MgNiGa$_5$ in P4/mmm
functional: DFT-r2SCAN
shear modulus: 18 GPa
tensile modulus: 50 GPa

tantalum dioxyfluoride (TaO$_2$F) in Pmma
functional: DFT-HSE06
calculated band gap E$_g$: 4.4 eV
observed: TaO2F (perovskite-type with empty A site, Pm-3m): band gap 4.1 eV (powder, diffuse reflectance)

PbAlI$_5$ in I$\bar{4}$
functional: r2SCAN+rVV10
hole effective mass in the heaviest direction: 6.33 m0
splitting between the top two valence bands at the VBM: 0.44 eV
smallest splitting between the lowest and next conduction bands near the conduction band minimum: 0.22 eV
closest approach in energy of the top valence band to the next lower band around the VBM: 0.36 eV
limited DOS effective mass of electrons: 1.59 m0

Sr$_4$PtO$_6$ in R$\bar{3}$c
functional: DFT-r2SCAN
E$_f$: -2.5 eV/atom

K$_2$BaGe$_2$Te$_2$O$_{12}$ in P$\bar{3}$
functional: vdW-DF-cx
net spin moment: 0.0 μB/atom

SrMgCd$_3$ in I$\bar{4}$m2
functional: DFT-r2SCAN
mass per unit volume: 5.54 g/cm^3
energy above the convex hull of competing phases: 37 meV atom⁻¹
atomisation energy per atom: 1.60 eV/atom
density of states at the Fermi level: 0.54 per eV per atom

Sr$_2$GaH$_7$ in P4$_2$/m
functional: r2SCAN+rVV10
calculated band gap E$_g$: 2.3 eV

KSnF3 in Pnma
functional: r2SCAN+rVV10
E$_f$: -2.7 eV/atom

IrSn2 in Fm-3m
functional: DFT-r2SCAN
net spin moment: 0.0 μB/atom

Ag$_2$(NO$_3$)Cl in Pnma
functional: DFT-r2SCAN
E$_f$: -0.4 eV/atom

Heusler Ru$_2$TaGa in Fm$\bar{3}$m
functional: DFT-r2SCAN
net spin moment: 0.0 μB/atom

Hg$_2$NbCl$_7$ in Cc, temperature: 300, bands: hse06, carriers: holes, doping: 19
functional: r2SCAN's bands fitted to HSE06's (with spin-orbit coupling)
HSE06+SOC band gap of the bands used: 2.58 eV

Ca$_2$TlPb in Fm$\bar{3}$m
functional: DFT-PBE
net spin moment: 0.0 μB/atom

RaBaN2H2 in P4mm
functional: DFT-PBEsol
average volume per atom: 18 Å³/atom

ordered PdIn$_{0.5}$Al$_{0.5}$ in Fm$\bar{3}$m
functional: DFT-r2SCAN
average volume per atom: 16 Å³/atom

Mg$_4$Al$_4$Si$_3$ in Immm
functional: DFT-PBEsol
net spin moment: 0.0 μB/atom